Simulation summary

Ba2TiSnO6 [Pmm2] was studied in LDA+U (remark: doubtful), where its volume per atom equals 13.1 Å³/atom.
Within DFT-PBEsol, Ba3SrNb2O9 [P-3m1] (+2.4% uniaxial strain along [11-20]) is found to have a volume per atom of 15.6 Å³/atom. When unstrained Ba3SrNb2O9 (P63/mmc) is measured, the volume is 16.33 Å³/atom (diffraction).
Within PET-OMat-S (machine-learned potential), tetragonal calcium titanium trioxide [I4/mcm] is found to have a volume per atom of 11.5 Å³/atom. Experimentally, CaTiO3 (I4/mcm) has a volume of 11.76 Å³/atom (298 K, diffraction).
CuAu-ordered Ga2PAs (under biaxial strain of +1% in the (001) plane) was studied in DFT-PBEsol, where its volume per atom equals 21.6 Å³/atom.
Within DFT (r2SCAN), SrCuSn [P63/mmc] is found to have a volume per atom of 27.2 Å³/atom.
rutile germanium(IV) oxide [P4_2/mnm] was studied in DFT (LDA), where its volume per atom equals 9.4 Å³/atom. In experiments on it, the volume is 9.26 Å³/atom (diffraction).
Within DFT-PBEsol, Ag7Mg intermetallic [Fmmm] is found to have a volume per atom of 16.8 Å³/atom.
Within PET-MAD-S 1.6 (machine-learned potential), La4Li4SiGe3 [C2] is found to have a volume per atom of 23.3 Å³/atom.
Y5TiZn6 intermetallic [Immm] was studied in r2SCAN+D3(BJ)-ATM, where its volume per atom equals 20.9 Å³/atom.
α-quartz silicon(IV) oxide was studied in MACE-MPA-0+D3(BJ) (machine-learned potential), where its volume per atom equals 12.6 Å³/atom. Experiment gives SiO2 (P3221) a volume of 12.56 Å³/atom (diffraction).
Ta2Sn3SSe9 [P3m1] was studied in rev-vdW-DF2, where its volume per atom equals 24.2 Å³/atom.
infinite-layer SrCuO2 [P4/mmm] (+0.75% uniaxial strain along [001]) was studied in HISS, where its volume per atom equals 13.1 Å³/atom.
Within DFT-PBEsol, TaTiW2 intermetallic [P4_2/mmc] is found to have a volume per atom of 16.1 Å³/atom.
MgSn2ZnTe4 (magnesium tin zinc telluride) [Pmm2] was studied in hybrid DFT (HSE06), where its volume per atom equals 35.7 Å³/atom.
Within PET-OMAD-S (machine-learned potential), CN [P-6m2] is found to have a volume per atom of 6.2 Å³/atom.
Pt2RuNiSi4 (platinum ruthenium nickel silicide) [Pm] was studied in MACE-MPA-0 (machine-learned potential), where its volume per atom equals 14.2 Å³/atom.
Within MACE-MPA-0 (machine-learned potential), Mn2STe [I-42d] (remark: not the ground state) is found to have a volume per atom of 27.4 Å³/atom.
MgAg2MnO4 (magnesium silver manganese oxide) [P2/m] was studied in hybrid DFT (HSE06), where its volume per atom equals 11.9 Å³/atom.
Within hybrid DFT (HSE06), Au8Zn2Sn [C2/m] is found to have a volume per atom of 17.5 Å³/atom.
Ba4Nb2O9 (barium niobium oxide) [P6_3/m] was studied in DFT (r2SCAN), where its volume per atom equals 17.7 Å³/atom.
Within DFT (LDA), Ni2GeSi [P4/nmm] is found to have a volume per atom of 11.9 Å³/atom.
Within MACE-MPA-0 (machine-learned potential), mercury(II) telluride [F-43m] is found to have a volume per atom of 37.1 Å³/atom. When it is measured, the volume is 33.85 Å³/atom (diffraction).
AgGa2S3Cl [Cm] was studied in PET-MAD-S 1.6 (machine-learned potential), where its volume per atom equals 23.5 Å³/atom.
C13H17F2N5O2Pt [P-1] was studied in SevenNet-0+D3(BJ) (machine-learned potential) (remark: doubtful: it relaxed to a cell whose proportions differ from the given one's by over 8%), where its volume per atom equals 9.4 Å³/atom.